* MnS (R-3m), neutral H interstitial, 28-atom cell: DFT-PBE net magnetic moment of the simulation cell (spin only) 1 μ_B, maximum local spin moment 4.075 μ_B
* hcp Rh: DFT-PBEsol theoretical band-gap energy 0.00 eV [experiment: Rh (Fm-3m): band gap 0 eV (a metal, no gap)]
* orthorhombic ordered Sn0.5Si0.5O2 (Cmmm, #65), (010) facet, film thickness 6.5 Å: HSE06@PBE ionisation energy 8.87 eV
* rhombohedral ordered In1.5Ga0.5O3 (R3, #146), Hg substituting for Ga, sublattice concentration 1/4: SevenNet-0 (machine-learned potential) substitutional energy 4.62 eV
* La4Ti3O12 (R-3), neutral H interstitial, 38-atom cell: DFT-PBE maximum host-atom displacement Δr_max 0.233 Å
* K2NaSb (P63mc): DFT-PBEsol harmonic mean of the directional hole effective masses 0.980 m0
* InGaP2 (Amm2): DFT-r2SCAN cell volume per atom 22.9 Å³ per atom
* orthorhombic N2 Ta1 W1 (Pmm2, #25), Bi substituting for Ta (site 2 of 2), sublattice concentration 1/6: DFT-r2SCAN N(E) within ~0.4 eV of E_F 0.329 states/eV per atom
* In1 Te1, (001) film, thickness ~9 Å, Cd replacing the outermost In atoms: RPBE workfunction 4.19 eV
* ScGaN2 (P3m1), (11-20) surface, 6.7 Å film: PET-OMat-S (machine-learned potential) specific surface energy 1.31 J/m²
* rhombohedral Ge1 In2 Te4 (R-3m, #166): r2SCAN+rVV10 enthalpy of formation -0.27 eV atom⁻¹
* trigonal Hf1 N3 Ti1 Zr1 (P3m1, #156): DFT-r2SCAN lattice parameter along the a axis 3.159 Å, unit-cell edge length c 7.686 Å
* cubic ordered Hf0.75Ti0.25N (Pm-3m, #221), Zr substituting for Ti, sublattice concentration 1/4: DFT-PBE lattice parameter along the a axis 4.503 Å, average bond length at the dopant site (6 nearest neighbors) 2.306 Å, volume change per atom 1.144 %
* A15 Nb3Al (Pm-3n, #223), neutral Al vacancy, 32-site supercell, μ_Al at the Al-rich limit: DFT-r2SCAN formation energy 4.11 eV
* Ca2CdC3N6 (C2/m): DFT-PBEsol harmonic mean of the directional hole effective masses 1.084 m0, G_VRH 20.25 GPa, VRH-averaged elastic modulus E 56.07 GPa, highest Gamma-point phonon wavenumber of the calculated cell 2070 cm⁻¹, CaCN2–CdCN2 mixing energy (R-3m endmembers as reference) 0.820 meV/atom, Poisson's ratio (Hill) 0.385
* orthorhombic Si1 Ti1 (Cmmm, #65): DFT-r2SCAN N(E) within ~0.2 eV of E_F 0.519 states/eV per atom, mean Fermi velocity ⟨v_F⟩ 4.670 10⁵ m/s